Formula	Space group	lab value	Theory	Result
WCsNF₄	P4cc, No. 103	-	r²SCAN	formation energy -2.5 eV per atom
magnesium metaborate (MgB₂O₄)	C2, No. 5	-	r²SCAN	D_calc 2.71 g/cm^3; E_coh 6.31 eV per atom
calcium bromide iodide (CaIBr)	C2/m, No. 12	-	r²SCAN+rVV10	cell volume per atom 40 Å³/atom
KRb₂P	P6₃/mmc, No. 194	-	HSE	formation energy -0.2 eV per atom
Al₃Pt₂RuTh₃	P-62m, No. 189	-	GGA-PBEsol	direction-averaged CLTE (PBEsol, full QHA, T = 300 K) 9.9 ×10⁻⁶ K⁻¹; fraction of the positive thermal expansion canceled by negative-Grüneisen modes at 300 K (PBEsol) 0.0 %
V₂Rb₇F₁₁	Cmmm, No. 65	-	r²SCAN+U	magnetic moment per atom 0.0 Bohr magnetons per atom
GaAsO₃	R3m, No. 160	-	r²SCAN+D4	magnetic moment per atom 0.0 Bohr magnetons per atom
TaNI₂	Imm2, No. 44	-	r²SCAN+rVV10	cell volume per atom 28 Å³/atom
TlLaOSe	P4/nmm	-	r²SCAN	computed VBM–CBM gap 1.3 eV
niobium dioxide chloride (NbO₂Cl)	Cmcm, No. 63	-	r²SCAN+rVV10	cell volume per atom 16 Å³/atom
Ga₂Mn₂MgSi	P4mm, No. 99	-	r²SCAN+rVV10	formation energy -0.1 eV per atom
NiHgS₂	C2/m, No. 12	-	HSE	computed VBM–CBM gap 1.8 eV
barium titanium sulfide (BaTiS₃)	P6₃/mmc, No. 194	BaTiS3 (hexagonal room-temperature phase, P63cm): band gap = 0.3 eV (300 K, scanning tunnelling spectroscopy)	HSE06 with spin-orbit coupling	computed VBM–CBM gap 0.4 eV
RhMn₂O₆	C2/m, No. 12	-	LDA	computed VBM–CBM gap 0.0 eV
Fe₃U₃Sb₄	I-43d, No. 220	-	GGA-PBE	D_calc 11.19 g/cm^3; E_compound − E_competing phases -48 meV/atom; E_coh 4.72 eV per atom; DOS at the Fermi level 0.62 per eV per atom
Be₃Co	P6₃/mmc, No. 194	-	r²SCAN	D_calc 4.37 g/cm^3; E_compound − E_competing phases 39 meV/atom; E_coh 4.22 eV per atom; DOS at the Fermi level 0.41 per eV per atom
CdAgTlTe₂	I-4m2, No. 119	-	r²SCAN+rVV10	cell volume per atom 29 Å³/atom
RbYSe2	R-3m	-	G₀W₀@r²SCAN	G0W0-corrected r2SCAN minimum direct band gap 4.36 eV; minimum direct gap minus fundamental gap from G0W0 on top of r2SCAN 0.81 eV
ThNiPN	P4/nmm	-	r²SCAN	magnetic moment per atom 0.0 Bohr magnetons per atom
Mn4C	Pm-3m	-	r²SCAN	maximum magnetic moment on an individual atom 4.33 μB; J_s 1.00 T; magnitude of the spin polarisation P at the Fermi energy 22 %; energy advantage of parallel spin alignment over the best alternative arrangement -228 meV per magnetic atom
K₂Ca(OH)₂Se·6H₂O	P4mm, No. 99	-	r²SCAN+rVV10	magnetic moment per atom 0.0 Bohr magnetons per atom
MnNiSb₂O₆	P2₁/c, No. 14	-	GGA-PBE	cell volume per atom 12 Å³/atom
B20 MnSi	P213	saturation moment per atom = 0.2 μB (below Curie temperature)	r²SCAN	magnetic moment per atom 1.0 Bohr magnetons per atom
Cs4Mn3F13	P4/mmm	-	HSE	computed VBM–CBM gap 1.3 eV
Fe₂Tl₇F₁₁	Amm2, No. 38	-	r²SCAN+U	cell volume per atom 19 Å³/atom
PdMn₂Ca₂Sb₄	P4mm, No. 99	-	r²SCAN	D_calc 5.88 g/cm^3; E_compound − E_competing phases 47 meV/atom; E_coh 3.43 eV per atom; DOS at the Fermi level 0.30 per eV per atom
PuB₂C₂	P4/mbm, No. 127	-	r²SCAN	D_calc 9.03 g/cm^3; E_compound − E_competing phases -28 meV/atom; E_coh 6.61 eV per atom; DOS at the Fermi level 0.80 per eV per atom
NiAl(OH)6	P1	-	r²SCAN+U+rVV10	magnetic moment per atom 0.0 Bohr magnetons per atom
BiPt₂La₂	P4/mbm, No. 127	-	GGA-PBE	D_calc 11.28 g/cm^3; E_coh 5.50 eV per atom; DOS at the Fermi level 0.56 per eV per atom
Fe2Se2Cl15	P-1	-	r²SCAN+rVV10	D_calc 2.65 g/cm^3; E_compound − E_competing phases 73 meV/atom; E_coh 2.54 eV per atom
barium cobaltite (BaCoO₃)	P2₁2₁2₁, No. 19	BaCoO3 (BaNiO3 type, P63/mmc): density = 6.1 g/cm³	r²SCAN	D_calc 4.83 g/cm^3; E_compound − E_competing phases 128 meV/atom; E_coh 4.97 eV per atom
Mo₃Na₅S₈	R3m, No. 160	-	r²SCAN	cell volume per atom 18 Å³/atom